Simulation summary

We ran GGA-PBEsol on the (001) surface of CoNi2 [I41/amd] (20.7 Å film) and found that its specific surface energy is 2.9 J/m².
We ran r²SCAN on NiAl3 [Pnma] and found that its formation energy from the elements is -0.4 eV atom⁻¹. In the lab, it shows a formation enthalpy of -0.39 eV/atom (orthorhombic, 298 K).
When an Au substitutional on Si (Au_{Si}) in SrSi2-type BaSi2 (1 of 16 replaced) is calculated with r²SCAN, the a-axis length is 6.749 Å, the average distance from the dopant site to its 3 nearest neighbors is 2.522 Å and the relative change in mean atomic volume is 0.363 %.
When Mg2OsRuO8 [P2] is calculated with GGA-PBEsol, the mean atomic volume is 11 Å³ per atom.
We ran GGA-PBEsol on the neutral O interstitial (O_{i}) in C15 GdNi2 (calculated in a cell of 24 atoms) and found that its greatest distance moved by any host atom is 0.539 Å.
We ran EAM (force field) on TiCoPt2Al2 [Pm] (remark: doubtful: it relaxed to a cell whose proportions differ from the given one's by over 8%) and found that its mean atomic volume is 15 Å³ per atom.
We ran HSE on a Cu substitutional on Zn (Cu_{Zn}) in Cd4ZnO5 [R3m] (1 of 4 replaced) and found that its calculated largest E_g near the Fermi energy is 1.114 eV, its calculated energy gap between occupied and unoccupied states is 1.114 eV, its total magnetic moment per cell is 1 Bohr magnetons and its maximum atom-resolved spin moment is 0.748 Bohr magnetons. When Cd0.8Zn0.2O (alloy, Fm-3m) is measured, the optical gap is 2.52 eV (film, Optical gap).
We ran optB88-vdW on NbNi(110) [P4/mmm] (9.6 Å thick film) and found that its work function Φ is 4.4 eV.
We ran PBEsol+D3(BJ) on Bi3PS3(010) [P2_1/m] (10.2 Å thick film) (remark: doubtful: it includes the strain energy of another functional's geometry) and found that its specific surface energy is 0.9 J/m².
We ran r²SCAN+rVV10 on a neutral Mn vacancy in CoMnO3 [R-3] (40-atom cell, from the pure elements) (remark: doubtful: it includes the strain energy of another functional's geometry) and found that its E_f is 6.4 eV.
When Co2Pt2NiAl [C2/m] is calculated with vdW-DF-cx, the magnetic moment per atom is 0.6 μ_B/atom.
When Bi2WO6 [Aea2] is calculated with GGA-PBEsol, the mean atomic volume is 14 Å³ per atom. In the lab, Bi2WO6 (Pca21) shows a volume of 13.55 Å³/atom (diffraction).
We ran PET-OMAD-S (machine-learned potential) on a neutral vacant Mg site (Va_{Mg}) in BaMg2P2 [I4/mmm] (45-atom supercell, elemental reference states) and found that its E_f is 2.5 eV.
When LuAuSi(11-20) [P-6m2] (4.3 Å thick film) is calculated with BEEF-vdW (remark: doubtful), the near-Fermi-level density of states (DOS, window half-width ≈ 0.2 eV) is 0.847 states/eV per atom.
When VCr3Mo2Ge2 [C2] is calculated with HSE (remark: doubtful: it includes the strain energy of another functional's geometry), the Cr3Mo3Ge2–V3Cr3Ge2 mixing energy (R32 endmembers as reference) is -2.840 meV/atom.
We ran r²SCAN+SOC on La3Au2Ag3(10-10) [P-62m] (12.9 Å thick film) (remark: doubtful: it includes the strain energy of another functional's geometry) and found that its specific surface energy is 1.2 J/m².